First-principles data

| crystal | space group | functional | average volume per atom [Å³ per atom] | experimental value |
|---|---|---|---|---|
| ScZr<sub>5</sub> | P-62m, #189 | r2SCAN meta-GGA | 24 | - |
| Ca<sub>2</sub>NiRhN<sub>2</sub> | Pmmm, #47 | r2SCAN meta-GGA | 15 | - |
| Li<sub>5</sub>Pd<sub>4</sub>Zn<sub>2</sub>Ga<sub>7</sub> | P-3m1, #164 | r2SCAN meta-GGA | 14 | - |
| Na2Au | Cmcm | r2SCAN meta-GGA | 29 | Na2Au (I4/mcm): volume = 25.31 Å³/atom (diffraction) |
| LaY<sub>4</sub>Co<sub>4</sub> | Immm, #71 | DFT (PBEsol) | 21 | - |
| Bi<sub>4</sub>OI | P-3m1, #164 | r2SCAN+rVV10 | 31 | - |
| Zr2Nb3Mo | R-3m | r2SCAN meta-GGA | 20 | - |
| Tl<sub>2</sub>MoO<sub>4</sub> | C2, #5 | r2SCAN meta-GGA | 20 | Tl2MoO4 (P-3m1): volume = 19.68 Å³/atom (350 K, diffraction) |
| TlPbTe2Cl2 | P4mm | optB86b-vdW | 30 | - |
| BaHgO<sub>2</sub> | R-3m, #166 | r2SCAN+rVV10 | 23 | BaHgO2 (P6322): volume = 20.59 Å³/atom (diffraction) |
| SrZnAsH | P3m1, #156 | HSE06 hybrid DFT | 19 | - |
| LaYAu<sub>4</sub>Tl<sub>2</sub> | R-3m, #166 | r2SCAN meta-GGA | 23 | - |
| YBr<sub>4</sub>O(ClO<sub>2</sub>) | Pc, #7 | r2SCAN meta-GGA | 24 | - |
| K<sub>2</sub>AgVSe<sub>4</sub> | Fddd, #70 | r2SCAN+rVV10 | 28 | volume = 28.67 Å³/atom (diffraction) |
| ScCl | R-3m, #166 | r2SCAN+rVV10 | 23 | - |
| RbInSiO<sub>4</sub> | Pna2<sub>1</sub>, #33 | r2SCAN+rVV10 | 17 | - |